[r2SCAN+D3(BJ)-ATM] ordered Ge₆.₅Si₀.₅C in #8, -3% uniaxial strain along [001]: E(ε) − E(0) = 9.260 meV atom⁻¹, applied uniaxial stress (σ > 0 for tension) = -5.132 GPa
[WC] BaTiSe3 in P3m1: atomic volume = 26.3 Å^3/atom
[r2SCAN+SOC] ScTa₂Ga₄ in #139, +0.75% biaxial strain in the (001) plane: atomic volume = 17.3 Å^3/atom
[HSE06+D3] Zr₂TiPtS₈ in #10, +3.6% uniaxial strain along [010]: length of lattice vector a = 6.100 Å, length of lattice vector b = 3.689 Å, c = 11.54 Å, ρ = 4.359 g/cm³, mean NN distance = 2.470 Å, minimum first-shell distance around Ti = 2.450 Å
[rev-vdW-DF2] HgP₂ in #160: heat of formation = 0.02 eV atom⁻¹
[GGA-PBEsol] LaLuAl₂O₆ in #44: lowest optical-branch frequency at the BZ center (negative for an imaginary mode) = -62.09 cm⁻¹, direction-averaged optical dielectric constant = 4.465, direction-averaged n(0) = 2.113
[EAM (force field)] Ti₃Mo₁₃ in #38 (remark: without LO-TO splitting): ω_max(Γ) = 320 cm⁻¹
[B1WC] Mg2Ge2P3As in C2: calculated band-gap energy = 2.10 eV
[HSE06+D3(BJ)] AsF₄ in #1: calculated band-gap energy = 6.47 eV
[WC] Hf₂OBr₅ in #139: atomic volume = 30.8 Å^3/atom
[PET-OMat-S (machine-learned potential)] Ni₂Ru₇ in #71: atomic volume = 13.2 Å^3/atom
[GW (G₀W₀@PBEsol)] SrAu₂O₂ in #141: calculated min. direct gap = 2.093 eV
[PET-OMat-S (machine-learned potential)] UFe2Si2 in I4/mmm: heat of formation = -0.54 eV atom⁻¹
[r2SCAN meta-GGA] TaCoTe₅ in #63: near-Fermi-level density of states (DOS, window half-width ≈ 0.4 eV) = 0.480 states/eV per atom
[optB88-vdW] PdHF6 in C2/m, +1.5% biaxial strain in the (001) plane (remark: doubtful: the average over energy may be far from the value at the Fermi level itself, and can even change the other way): near-Fermi-level density of states (DOS, window half-width ≈ 0.2 eV) = 0.770 states/eV per atom
[GGA-PBEsol] FeAg₈ in #139: net magnetization = 0.33 μ_B/atom
[r2SCAN meta-GGA] AlB₄N₃P₂ in #42 (remark: doubtful: it includes the strain energy of another functional's geometry): heat of formation = -0.43 eV atom⁻¹
[HSE06+D3(BJ)] C₇H₄NiO₂S₇ in #15, at 1 GPa: calculated min. direct gap = 0.838 eV
[GGA-PBEsol] HfSiC₂ in #160, +1.5% uniaxial strain along [0001]: atomic volume = 13.0 Å^3/atom
[r2SCAN meta-GGA] C40 CrSi₂, -0.5% uniaxial strain along [0001] (remark: without LO-TO splitting): ω_max(Γ) = 495 cm⁻¹ [experimental value: unstrained CrSi2 (P6422): highest zone-centre phonon 456 cm⁻¹ (single crystal, 295 K, circularly polarised Raman)]
[PET-OMat-S (machine-learned potential)] Mg₆FeCoC₈ in #2 (remark: without LO-TO splitting): ω_max(Γ) = 1587 cm⁻¹
[r2SCAN meta-GGA] Zr2WAu in P4/mmm: B_0 = 153 GPa
[HSE06+BSE] C₆H₇NO₃ in #11, at 1.5 GPa: exciton binding energy (lowest direct state) = 2.167 eV
[HSE06 hybrid DFT] Pb₃Mg₃SSe₅ in #156, +4.5% shear strain between [0001] and [1-100]: calculated min. direct gap = 1.397 eV, E(ε) − E(0) = 6.289 meV atom⁻¹, σ_shear = 1.856 GPa